Calculated properties

Task: estimate the DFT (PBEsol) result for Cd3MnAs2I2 (space group P3m1, trigonal) (AFM stacking of FM (0001) layers).
Answer: V/N 31.9 Å^3/atom

Task: estimate the DFT (PBEsol) result for Hf8C5 (space group R-3m, rhombohedral) (-1% equibiaxial strain in (0001)).
Answer: calculated bandgap 0.00 eV

Q: What does PET-OMat-S (machine-learned potential) give for Fe3Pt4Ni5 (space group Amm2) (+1.5% biaxial strain in the (010) plane)?
A: The strain energy is 6.081 meV/atom and the average in-plane stress (tensile positive) is 4.978 GPa.

Q: What does HSE06 hybrid DFT give for NdOCl (space group Cmme, orthorhombic)?
A: The largest local magnetic moment (spin contribution) is 2.831 Bohr magnetons.

Task: estimate the rigid-ion Morse (force field) result for MnNiTi2O6 (space group R3, rhombohedral) (remark: not the ground state).
Answer: V/N 10.8 Å^3/atom

Experimentally, YTaO4 (P2/c) has an optical gap of 5.1 eV (at an unstated temperature, from absorption and luminescence, on a powder).
Task: estimate the DFT (PBEsol) result for M'-YTaO4 (-1.2% equibiaxial strain in (010)).
Answer: calculated bandgap 3.96 eV

Task: estimate the PET-OMAD-S+D3(BJ) (machine-learned potential) result for ordered WS1.5Se0.5 (space group Pmm2, orthorhombic) (ε_[001] = +2%, uniaxial) (remark: without LO-TO splitting).
Answer: highest phonon wavenumber at q = 0 (without LO–TO splitting) 426 cm⁻¹

Task: estimate the DFT-LDA result for a sheet of ReSTe.
Answer: electronic density of states near the Fermi level (within about 0.2 eV) 0.737 states/eV per atom

Q: What does DFT (PBE) give for Ga2AlBSb4 (space group Pm)?
A: The mass per unit volume is 5.133 g/cm^3, the average nearest-neighbor distance is 2.500 Å, the lattice parameter a is 6.979 Å, the lattice parameter b is 4.198 Å, the lattice parameter c is 7.336 Å and the conventional unit cell angle β is 90.05 degrees.

Task: estimate the DFT-LDA result for Tl3B2Ta2NbO12 (space group Amm2, orthorhombic) (remark: doubtful: it includes the strain energy of another functional's geometry).
Answer: ΔH_f -2.55 eV/atom

Task: estimate the mBJ result for Pb2BiNbO6 (space group Amm2, orthorhombic).
Answer: hole effective mass (harmonic mean over directions) 0.730 m₀

Task: estimate the MACE-MPA-0 (machine-learned potential) result for ordered Hf0.4Zr0.6O2 (space group R-3m, rhombohedral).
Answer: V/N 11.2 Å^3/atom